Within DFT-PBEsol, Li₂CdSnGe₂ in R3m, no. 160 is found to have a lattice parameter a of 4.452 Å, a unit cell dimension c of 21.80 Å, a density ρ of 5.197 g/cc and a nearest-neighbor distance averaged over all atoms of 2.648 Å.
Experimentally, Ru2P (Pnma) has a = 5.902, b = 3.859, c = 6.896 Å (diffraction, on the paper's own axes). Experimentally, unstrained Ru2P (Pnma) has a density of 9.855 g/cm³ (x-ray). Ru₂P in Pnma, no. 62 (+1% biaxial strain in the (001) plane) was studied in DFT-PBEsol, where its lattice parameter a equals 5.884 Å, its b equals 3.875 Å, its unit cell dimension c equals 6.849 Å, its density ρ equals 9.917 g/cc, its nearest-neighbor distance averaged over all atoms equals 2.265 Å and its d_min(Ru–first shell) equals 2.254 Å.
As measured, CoFe (phase not stated) has a density of 8.3 g/cm³ (Permendur, nominal 50% Co). CoFe in Pmm2, no. 25 was studied in DFT-PBEsol, where its lattice parameter a equals 2.781 Å, its b equals 3.964 Å, its unit cell dimension c equals 7.931 Å, its density ρ equals 8.719 g/cc, its nearest-neighbor distance averaged over all atoms equals 2.412 Å and its min. NN distance for Co equals 2.401 Å.
CdZnSSe in P3m1 (-3% biaxial strain in the (0001) plane) was studied in DFT-PBEsol, where its lattice parameter a equals 3.895 Å, its unit cell dimension c equals 20.63 Å, its density ρ equals 5.307 g/cc, its nearest-neighbor distance averaged over all atoms equals 2.432 Å, its d_min(Zn–first shell) equals 2.317 Å and its longest Zn–neighbour distance in the first coordination sphere equals 2.424 Å.
Within PBE+U, KMnFeF₆ in C2/c, no. 15 is found to have a lattice parameter a of 10.59 Å, a b of 10.72 Å, a unit cell dimension c of 7.423 Å and an angle between the a and c axes of the conventional cell of 134.2 deg.
Within DFT-PBE, BaSr₇Zn₄S₁₂ in Pm, no. 6 is found to have a lattice parameter a of 8.576 Å, a b of 4.105 Å, a unit cell dimension c of 16.68 Å, a density ρ of 3.949 g/cc, a nearest-neighbor distance averaged over all atoms of 2.581 Å and an angle between the a and c axes of the conventional cell of 90.06 deg.
Eu₃FeZn₅ in R3̄, no. 148 was studied in PBE+U, where its lattice parameter a equals 8.445 Å and its unit cell dimension c equals 19.82 Å.
Within rev-vdW-DF2, PtPdSe₂S₂ in P1̄, no. 2 (-3% uniaxial strain along [001]) is found to have a lattice parameter a of 5.623 Å, a b of 5.728 Å, a unit cell dimension c of 7.685 Å, a density ρ of 7.031 g/cc, a nearest-neighbor distance averaged over all atoms of 2.311 Å and a d_min(S–first shell) of 2.129 Å.
Within DFT-PBEsol, MnNiAsBr in P3m1 is found to have a lattice parameter a of 3.567 Å, a unit cell dimension c of 6.156 Å, a density ρ of 6.573 g/cc, a nearest-neighbor distance averaged over all atoms of 2.467 Å, a d_min(Ni–first shell) of 2.345 Å and a longest Ni–neighbour distance in the first coordination sphere of 2.808 Å.
CdMnTe2 in Cm was studied in DFT-PBEsol, where its lattice parameter a equals 7.699 Å, its b equals 4.513 Å, its unit cell dimension c equals 7.739 Å, its density ρ equals 5.531 g/cc, its nearest-neighbor distance averaged over all atoms equals 2.704 Å and its angle between the a and c axes of the conventional cell equals 109.4 deg.
Within DFT-PBEsol, MnZnO3 in R32 is found to have a lattice parameter a of 4.999 Å, a unit cell dimension c of 13.24 Å, a density ρ of 5.851 g/cc, a nearest-neighbor distance averaged over all atoms of 1.910 Å, a d_min(Zn–first shell) of 1.974 Å and a longest Zn–neighbour distance in the first coordination sphere of 2.218 Å.
HfTi₃Si₄ in Pm, no. 6 was studied in DFT-PBE, where its lattice parameter a equals 5.079 Å, its b equals 3.681 Å, its unit cell dimension c equals 6.645 Å, its density ρ equals 5.807 g/cc, its nearest-neighbor distance averaged over all atoms equals 2.513 Å and its angle between the a and c axes of the conventional cell equals 90.51 deg.
Mo₄GaSe₄S₄ in Cm, no. 8 was studied in DFT-PBEsol, where its lattice parameter a equals 11.94 Å, its b equals 7.017 Å, its unit cell dimension c equals 6.928 Å, its density ρ equals 6.214 g/cc, its nearest-neighbor distance averaged over all atoms equals 2.366 Å and its angle between the a and c axes of the conventional cell equals 124.3 deg.
CuGaSSe in Cc, no. 9 (+0.75% biaxial strain in the (001) plane) was studied in DFT-PBE, where its lattice parameter a equals 7.865 Å, its b equals 7.868 Å, its unit cell dimension c equals 6.674 Å, its density ρ equals 4.839 g/cc, its nearest-neighbor distance averaged over all atoms equals 2.348 Å and its d_min(S–first shell) equals 2.298 Å.
Within DFT-PBEsol, Si₂C₃ in R3m, no. 160 (at 3 GPa) is found to have a lattice parameter a of 2.791 Å, a unit cell dimension c of 40.88 Å, a density ρ of 3.331 g/cc, a nearest-neighbor distance averaged over all atoms of 1.730 Å, a d_min(Si–first shell) of 1.765 Å and a longest Si–neighbour distance in the first coordination sphere of 1.947 Å.
RbKCu2O4 in Amm2 was studied in DFT-PBEsol, where its lattice parameter a equals 5.427 Å, its b equals 4.676 Å, its unit cell dimension c equals 11.60 Å, its density ρ equals 3.561 g/cc, its nearest-neighbor distance averaged over all atoms equals 2.045 Å and its d_min(Rb–first shell) equals 2.727 Å.